First-principles data

VNbS2Se2 (P3m1) by PBE+D3(BJ) => volume per atom 18.9 A^3/atom
orthorhombic VWN$_{2}$ (Imm2), -1% axial strain in the [100] direction by r2SCAN meta-GGA => lattice parameter a 2.789 Å, unit cell dimension b 5.513 Å, c 4.872 Å, crystal density 11.65 g cm⁻³, nearest-neighbor distance averaged over all atoms 2.120 Å, shortest N–neighbor distance in the first coordination shell 2.120 Å
tetragonal Ca$_{2}$CuO$_{2}$Cl$_{2}$ (I4/mmm), +2.4% (001) biaxial strain, out-of-plane dimension fixed by PET-OMAD-S (machine-learned potential) => energy relative to the unstrained structure 12.86 meV per atom, half-trace of the in-plane stress tensor (compression negative) 5.179 GPa
monoclinic WMo$_{3}$O$_{12}$ (Pm), -1% (001) biaxial strain by rev-vdW-DF2 => theoretical E$_{gap}$ 1.17 eV
tetragonal Cd$_{4}$ZnSe$_{5}$ (I$\bar{4}$m2), under uniaxial strain of +1.6% in the [001] direction, other dimensions fixed by Stillinger-Weber (force field) => energy relative to the unstrained structure 1.834 meV per atom, axial stress under uniaxial loading (tensile positive) 1.373 GPa
tetragonal Zr$_{2}$GeSiO$_{8}$ (I$\bar{4}$), +3% (110) biaxial strain, out-of-plane dimension fixed by HSE06@PBE => theoretical E$_{gap}$ 5.63 eV
beta-MgCl2 (P-3m1), +1.5% biaxial strain in the (0001) plane, other dimensions held by PET-OMat-S+D3(BJ) (machine-learned potential) (remark: without LO-TO splitting) => top zone-centre optical mode 335 cm^-1
R8 Ge (R$\bar{3}$) by SevenNet-l3i5 (machine-learned potential) (remark: doubtful) => volume per atom 22.0 A^3/atom [measured: Ge (Fd-3m): volume = 22.64 Å³/atom (298 K, diffraction)]
rhombohedral Li$_{2}$VNbO$_{6}$ (R$\bar{3}$) by PET-OMAD-S (machine-learned potential) => lowest ω$_{opt}$(Γ) (< 0 if imaginary) -305.3 cm^-1
monoclinic CsLuS$_{2}$O$_{8}$ (C2/m) by DFT (PBE) => total (electronic + ionic) dielectric constant 6.9
KScNb2O6 (P4/mmm) by DFT (PBE) => DOS within ~0.2 eV of E$_{F}$ 0.512 states/eV per atom
monoclinic InSe (C2/m) by r2SCAN+rVV10 (remark: without LO-TO splitting) => top zone-centre optical mode 220 cm^-1 [measured: InSe (gamma (layered), R3m): highest zone-centre phonon = 227 cm⁻¹ (Raman)]